compound	space group	case	theory	remark	result	experimental value
Ga₃AsSb₂	P3m1	under 2 GPa	MACE-MPA-0 (machine-learned potential)	-	mean atomic volume 26.8 Å3/atom	-
IrSbP	P2₁/c	(001)-plane biaxial strain: +3%, cell clamped out of plane	DFT (PBEsol)	without LO-TO splitting	highest phonon wavenumber at q = 0 (without LO–TO splitting) 427 cm-1	-
GaAlN₂	P4/mmm	-	DFT (PBEsol)	-	directionally averaged lattice thermal conductivity κ_L at 300 K 25.43 W/m·K; lattice contribution to the thermal conductivity normal to the c axis at 300 K 27.13 W/m·K; κ_ph ∥ c at 300 K 22.04 W/m·K; average lattice thermal conductivity of the isotopically pure crystal at 300 K 25.58 W/m·K	-
RuW₄NbC₆	P6̄m2	-	AM05	-	mean atomic volume 10.3 Å3/atom	-
Al₂GaInN₄	I4̄	+3% biaxial strain parallel to (001)	HSE06 hybrid DFT	-	calculated lowest direct bandgap 3.058 eV	-
HfCd₂O₄	C2/m	+2.25% biaxial strain parallel to (001)	MS-PBEl	-	mean atomic volume 14.8 Å3/atom	-
SrCaYAgSe4	P2/m	+1.6% biaxial strain in the (001) plane, other dimensions held	r2SCAN meta-GGA	-	ε_∞ (isotropic average) 6.012; direction-averaged n(0) 2.452	-
SnTiSeTe₃	P3m1	-	DFT-LDA	-	enthalpy of formation -0.32 eV atom⁻¹	-
InSrLa₂	P4/mmm	-	r2SCAN+SOC	-	⟨v_F⟩ 1.987 10⁵ m/s	-
In₇P₂As₂Sb₃	R3m	uniaxial [0001] strain of -1.2%	r2SCAN meta-GGA	without LO-TO splitting	highest phonon wavenumber at q = 0 (without LO–TO splitting) 311 cm-1	-
cesium zirconium chloride (Cs₂ZrCl₆)	P3̄m1	-	PET-OMAD-S (machine-learned potential)	without LO-TO splitting	highest phonon wavenumber at q = 0 (without LO–TO splitting) 314 cm-1	-
Ga₂Au₂Te₃Se	C2	-1.2% biaxial strain parallel to (001)	DFT-LDA	-	calculated bandgap energy 0.00 eV	-
LaNbAl4	F-43m	-	HSE06 hybrid DFT	without LO-TO splitting	highest phonon wavenumber at q = 0 (without LO–TO splitting) 420 cm-1	-
IrFe₄	I4/m	-	DFT (PBEsol)	-	polycrystalline transverse sound velocity 2.982 km s⁻¹; Debye temperature from elastic constants 435.1 K	-
HgSbP	Cm	+1.6% uniaxial strain along [010]	HSE12s	-	density of states within about 0.2 eV of the Fermi energy 0.094 states/eV per atom	-
Zr3S5Te	P3m1	-	HSE06 hybrid DFT	-	density of states within about 0.2 eV of the Fermi energy 0.151 states/eV per atom	-
PdIrNb₆	I4/mmm	-	r2SCAN+SOC	-	density of states within about 0.2 eV of the Fermi energy 0.989 states/eV per atom	-
AgPdZn₃	C2/c	under 7.5 GPa	r2SCAN meta-GGA	-	mean atomic volume 13.9 Å3/atom	-
In₂NaI₃	Immm	-3% biaxial strain parallel to (010)	DFT (PBEsol)	-	E_strained − E_unstrained 11.66 meV/atom; mean in-plane stress σ_∥ (positive = tensile) -1.778 GPa	-
Pb₃Ge₃S₂Se₂Te₂	Cm	-	DFT (PBEsol)	doubtful	m_e* 0.16 m₀	-
rock-salt ScS	Fm-3m	+1.2% uniaxial strain along [110]	HSEsol	-	lowest optical phonon frequency at Γ (imaginary shown as negative) 337.1 cm-1	-
PdHf	P4/nmm	-	MS-B86bl	-	mean atomic volume 18.0 Å3/atom	-
lithium fluoride (LiF)	-	-	PET-OMAD-S (machine-learned potential)	-	modulus of rigidity (Hill average) 56.11 GPa; E_Hill 138.0 GPa; VRH Poisson's ratio 0.230; longitudinal sound velocity v_l (polycrystalline) 7.713 km s⁻¹; polycrystalline transverse sound velocity 4.570 km s⁻¹; Debye temperature from elastic constants 753.0 K	shear modulus 48.5 GPa, Young's modulus 110 GPa, Poisson's ratio 0.216 (NaCl structure, polycrystal, 298 K, Voigt-Reuss-Hill average of single-crystal constants, from single-crystal elastic constants), longitudinal speed of sound 7.323 km/s (isotropic speed), transverse speed of sound 4.305 km/s (NaCl structure, polycrystal, derived from elastic constants and density, VRH average), Debye temperature 732 K (measured at about half the Debye temperature)
ZnCa₄Se₅	I4̄m2	-	SevenNet-l3i5 (machine-learned potential)	-	lowest optical phonon frequency at Γ (imaginary shown as negative) 30.71 cm-1	-